Calculated properties

AlBAs₂ in P4̄m2, No. 115 by DFT (PBE) => a 3.684 angstrom, cell parameter along the c axis 5.463 angstrom, density 4.202 g/cm^3, mean distance to the closest neighbouring atom 2.237 angstrom
NbMoRuCo in Pmmm, No. 47 by DFT (PBEsol) => a 3.691 angstrom, cell length b 3.850 angstrom, cell parameter along the c axis 3.929 angstrom, density 10.38 g/cm^3, mean distance to the closest neighbouring atom 2.667 angstrom
WTe₂ in Pmn2₁, No. 31, +2% uniaxial strain along [010] by r²SCAN+D3(BJ) => a 3.485 angstrom, cell length b 6.399 angstrom, cell parameter along the c axis 14.14 angstrom, density 9.247 g/cm^3, mean distance to the closest neighbouring atom 2.742 angstrom, shortest W–neighbor distance in the first coordination shell 2.700 angstrom [experiment: WTe2 (Pmn21): a = 3.477, b = 6.249, c = 14.018 Å (single crystal, 113 K, single-crystal X-ray diffraction, on the paper's own axes); unstrained WTe2 (Pmn21): density 9.4 g/cm³]
Si7C6Ge in Cm, at 4 GPa by r2SCAN meta-GGA => a 10.97 angstrom, cell length b 3.066 angstrom, cell parameter along the c axis 9.782 angstrom, density 3.471 g/cm^3, mean distance to the closest neighbouring atom 1.833 angstrom, shortest Si–neighbor distance in the first coordination shell 1.830 angstrom
VS₂ in P3̄m1, No. 164, +3.6% biaxial strain in the (0001) plane by PBE+D3(BJ) => a 3.251 angstrom, cell parameter along the c axis 5.485 angstrom, density 3.805 g/cm^3, mean distance to the closest neighbouring atom 2.358 angstrom, shortest V–neighbor distance in the first coordination shell 2.358 angstrom, longest V–X distance (X = first-shell neighbor) 2.358 angstrom [experiment: unstrained VS2 (P-3m1): a = 3.23 Å]
Ta₂WMoAl₁₂ in Pmmm, No. 47 by DFT (PBEsol) => a 3.815 angstrom, cell length b 7.625 angstrom, cell parameter along the c axis 8.377 angstrom, density 6.579 g/cm^3, mean distance to the closest neighbouring atom 2.696 angstrom, shortest W–neighbor distance in the first coordination shell 2.694 angstrom
Lu₃Fe₆Ni₂Al in P6₃/mmc, No. 194 by DFT (PBE) => a 4.981 angstrom, cell parameter along the c axis 16.41 angstrom
Sb₄SeTe₅ in Cm, No. 8, at 3 GPa by r²SCAN+D3(BJ) => a 14.91 angstrom, cell length b 4.149 angstrom, cell parameter along the c axis 9.453 angstrom, density 6.859 g/cm^3, mean distance to the closest neighbouring atom 2.812 angstrom, shortest Sb–neighbor distance in the first coordination shell 2.634 angstrom
NaGe₅ in P4̄2₁m, No. 113 by r2SCAN meta-GGA => a 5.618 angstrom, cell parameter along the c axis 7.847 angstrom, density 5.178 g/cm^3, mean distance to the closest neighbouring atom 2.540 angstrom, shortest Na–neighbor distance in the first coordination shell 2.764 angstrom, longest Na–X distance (X = first-shell neighbor) 3.250 angstrom
TaNb5CN5 in P3m1 by r2SCAN meta-GGA => a 3.136 angstrom, cell parameter along the c axis 15.29 angstrom, density 9.279 g/cm^3, mean distance to the closest neighbouring atom 2.184 angstrom
AuCu₃Sn₄ in C2, No. 5, -1% biaxial strain in the (001) plane by r2SCAN meta-GGA => a 10.99 angstrom, cell length b 7.222 angstrom, cell parameter along the c axis 8.471 angstrom, density 9.177 g/cm^3, mean distance to the closest neighbouring atom 2.589 angstrom, shortest Au–neighbor distance in the first coordination shell 2.600 angstrom
CaCN₂ in R3̄m, No. 166 by DFT (PBE) => a 3.722 angstrom, cell parameter along the c axis 14.87 angstrom, density 2.237 g/cm^3, mean distance to the closest neighbouring atom 1.548 angstrom, shortest Ca–neighbor distance in the first coordination shell 2.482 angstrom, longest Ca–X distance (X = first-shell neighbor) 2.482 angstrom [experiment: a = 3.67, c = 14.85 Å (CsCl2I type), density 2.29 g/cm³ (hexagonal, 298 K)]